[HSE06] Sc₆WO₁₂ (#148): computed VBM–CBM gap = 4.20 eV
[PBEsol] TiBi₂AlO₆ (#146): electronic density of states near the Fermi level (within about 0.2 eV) = 0.350 states/eV per atom
[MACE-MPA-0+D3(BJ) (machine-learned potential)] ε-indium(II) selenide (#187): cell volume per atom = 30.2 Å3/atom
[r²SCAN] Ca2CrN3 (P-1): Voigt–Reuss–Hill shear modulus = 54.46 GPa, E_VRH = 140.2 GPa, ν (Hill average) = 0.287, aggregate compressional wave velocity V_P = 7.162 km s⁻¹, transverse sound velocity v_t of the polycrystalline aggregate = 3.915 km s⁻¹
[rev-vdW-DF2] PdGeS₄ (#10), lattice fixed to that of PdGeSe₄ (remark: doubtful: the gap is so narrow that the bands may be crossed or inverted): computed VBM–CBM gap = 0.12 eV
[HSE06] Ca₂TaO₃ (#71), 16 GPa: electronic density of states near the Fermi level (within about 0.2 eV) = 0.231 states/eV per atom
[OFR2] Sc4Te3S4 (C2/m), on the lattice of Y4Te3S4 (remark: doubtful: a control may not isolate what it is meant to, or may not be quite as described): computed VBM–CBM gap = 0.81 eV
[PET-MAD-S 1.6 (machine-learned potential)] Li2CdSiS3Te (Cm): Voigt–Reuss–Hill shear modulus = 18.56 GPa, E_VRH = 48.24 GPa, ν (Hill average) = 0.299, aggregate compressional wave velocity V_P = 4.325 km s⁻¹, transverse sound velocity v_t of the polycrystalline aggregate = 2.315 km s⁻¹, Debye temperature from elastic constants = 272.0 K
[PET-OMat-S (machine-learned potential)] NbRuMo₆ (#123): cell volume per atom = 15.9 Å3/atom
[PBEsol] C40 titanium disilicide (#180), 3 GPa: cell volume per atom = 13.6 Å3/atom; vs experimental value: TiSi2 (Fddd) at ambient pressure: volume 14.14 Å³/atom (diffraction)
[BEEF-vdW] Cr₃S₄ (#148) (remark: doubtful: the average over energy may be far from the value at the Fermi level itself, and can even change the other way): electronic density of states near the Fermi level (within about 0.4 eV) = 0.714 states/eV per atom
[TPSS] TiTaNbN₃ (#156): formation energy = -1.23 eV/atom
[PET-MAD-S 1.6 (machine-learned potential)] calcium thioaluminate (#87): formation energy = -1.59 eV/atom
[PBEsol+D3] SrCd₂As₂ (#164), under uniaxial strain of +1.6% in the [0001] direction: cell volume per atom = 24.5 Å3/atom
[PBEsol] MgLaPd₄In₂ (#166): formation energy = -0.68 eV/atom
[PBEsol] rock-salt TaC (Fm-3m): unit cell dimension a = 4.443 Å, mass density = 14.61 g/cm3, average nearest-neighbor distance = 2.222 Å; vs experimental value: a = 4.446 Å (NaCl type (B1)), density 14.5 g/cm³ (fcc)
[CHGNet 0.3.0 (machine-learned potential)] BaEuAg₂Cu₂Ge₄ (#21), under uniaxial strain of +1% in the [001] direction: cell volume per atom = 21.0 Å3/atom
[r²SCAN] Ir₂Pt₇ (#162): electronic density of states near the Fermi level (within about 0.2 eV) = 1.587 states/eV per atom, Voigt–Reuss–Hill shear modulus = 87.85 GPa, E_VRH = 239.7 GPa, elastic stiffness constant C11 = 410.1 GPa, elastic stiffness constant C12 = 249.0 GPa, elastic stiffness constant C13 = 224.0 GPa
[r²SCAN+rVV10] TiNbSb (P4/nmm): electronic density of states near the Fermi level (within about 0.2 eV) = 0.499 states/eV per atom
[r²SCAN] La4IrRh3Au2 (Cm), +0.75% uniaxial strain along [100]: cell volume per atom = 23.3 Å3/atom
[GAM] PbAs₂S₄ (#166): computed VBM–CBM gap = 1.17 eV
[r²SCAN] baddeleyite-type TaNO, 15 GPa (remark: doubtful): hole conductivity effective mass (directional harmonic mean) = 1.338 mₑ
[SevenNet-l3i5 (machine-learned potential)] YAlCO (R-3m): formation energy = -1.68 eV/atom
[PET-OMAD-S (machine-learned potential)] Si5S6 (C2/m), -0.8% uniaxial strain along [100]: cell volume per atom = 16.8 Å3/atom